[SCAN+rVV10] intermetallic MgScCuZn (P4₂/mmc) (remark: doubtful: it includes the strain energy of another functional's geometry): energy relative to the F4̄3m ordering = 77.32 meV/atom
[BEEF-vdW] GaBN₂ (P6̄m2) (remark: doubtful: it relaxed to a cell whose proportions differ from the given one's by over 8%): average volume per atom = 14.6 Å³/atom
[rVV10] C₁₂H₁₂N₂Te₂ (P1̄): effective mass of electrons = 0.99 m_0
[PBEsol] MgZn₆Se₅Te₂ (R3m), (0001) biaxial strain, ε = -1.6%: average volume per atom = 24.0 Å³/atom
[PBEsol+DMFT] cesium potassium rhodium fluoride (Cs₂KRhF₆) (Fm3̄m): theoretical E_gap = 3.72 eV
[RPA@PBEsol] molybdenum copper boride (MoCu₂B₄) (Immm) (remark: doubtful: it includes the strain energy of another functional's geometry): formation energy from the elements = 0.06 eV atom⁻¹
[BEEF-vdW] NpAsTe (P4/nmm), +2% strain applied along the [001] axis: theoretical E_gap = 0.00 eV
[LDA] NaHS (Aem2), in the AgHS lattice: effective mass of electrons = 0.34 m_0
[LAK] cubic ZrCuF₆ (Fm3̄m) (remark: doubtful: the average over energy may be far from the value at the Fermi level itself, and can even change the other way): near-Fermi-level density of states (DOS, window half-width ≈ 0.2 eV) = 0.544 states/eV per atom
[PBEsol] CdHgGe₂P₃As (P1): optical transition energy (median) = 2.728 eV
[HSE06] intermetallic CrRu₂MgZn (Pmmn), (100) biaxial strain, ε = +2.25%: near-Fermi-level density of states (DOS, window half-width ≈ 0.4 eV) = 0.303 states/eV per atom, E(ε) − E(0) = 7.970 meV/atom, average in-plane stress (tensile positive) = 4.237 GPa
[PBEsol] intermetallic MnAg₅ (Amm2) (remark: not the ground state): near-Fermi-level density of states (DOS, window half-width ≈ 0.2 eV) = 0.417 states/eV per atom, spin polarization near the Fermi level = -26.57 %, largest on-site spin moment = 4.011 μ_B
[SCAN] strontium platinum cobalt silicide (Sr₂PtCoSi₂) (P4̄m2), (001) biaxial strain, ε = -1.6%: near-Fermi-level density of states (DOS, window half-width ≈ 0.2 eV) = 0.332 states/eV per atom
[PET-MAD-S 1.6 (machine-learned potential)] NbW₄Si₃C₈ (P3m1): arithmetic mean of the Voigt and Reuss shear moduli = 82.89 GPa, isotropic Young's modulus in the Voigt–Reuss–Hill (VRH) scheme = 221.3 GPa, elastic constant C11 = 325.6 GPa, elastic constant C12 = 132.9 GPa, elastic constant C13 = 165.0 GPa, elastic constant C33 = 482.4 GPa
[Stillinger-Weber (force field)] Cd₄ZnS₄Te (Imm2): bulk modulus K = 63 GPa
[r²SCAN] intermetallic Ti₂FeCu (P4/mmm): density ρ = 6.636 g/cc, average nearest-neighbour interatomic distance = 2.575 Å, unit cell dimension a = 2.948 Å, unit-cell edge length c = 6.194 Å, mean distance between the titanium site and the 14 closest atoms = 2.769 Å
[LDA+U] scheelite-type LuVO₄: theoretical min. direct gap = 2.877 eV; vs experiment: LuVO4 (I41/amd): optical gap 3.76 eV (at an unstated temperature, by optical absorption, on a single crystal)
[r²SCAN] Al₄Se₄TeS (Pmm2), (100) biaxial strain, ε = +3%: theoretical E_gap = 2.67 eV
[PET-MAD-S 1.6+D3(BJ) (machine-learned potential)] KrF₃ (P2₁/c), at 1.5 GPa: average volume per atom = 15.3 Å³/atom
[HSE06] hexagonal La₂O₃ (P3̄m1), under +2.4% shear between [0001] and [11̄00]: average nearest-neighbour interatomic distance = 2.424 Å, shortest center-to-vertex distance in the La coordination polyhedron = 2.355 Å, longest center-to-vertex distance in the La coordination polyhedron = 2.770 Å
[r²SCAN] strontium calcium palladium oxide (SrCaPd₂O₆) (Amm2), -2.4% [010] uniaxial strain, lateral dimensions fixed (remark: doubtful): effective mass of electrons = 1.40 m_0
[PBEsol] calcium silver arsenide (CaAgAs) (P6₃mc): arithmetic mean of the Voigt and Reuss shear moduli = 33.10 GPa, isotropic Young's modulus in the Voigt–Reuss–Hill (VRH) scheme = 83.68 GPa, elastic constant C11 = 136.4 GPa, elastic constant C12 = 67.20 GPa, elastic constant C13 = 35.24 GPa, elastic constant C33 = 56.08 GPa
[WC] intermetallic HfAgZn₂ (Fm3̄m): near-Fermi-level density of states (DOS, window half-width ≈ 0.2 eV) = 0.465 states/eV per atom, Fermi-surface average of v_F = 5.180 10⁵ m/s
[MVS] potassium lithium thallium antimonide (KLiTlSb) (R3m): effective mass of electrons = 0.32 m_0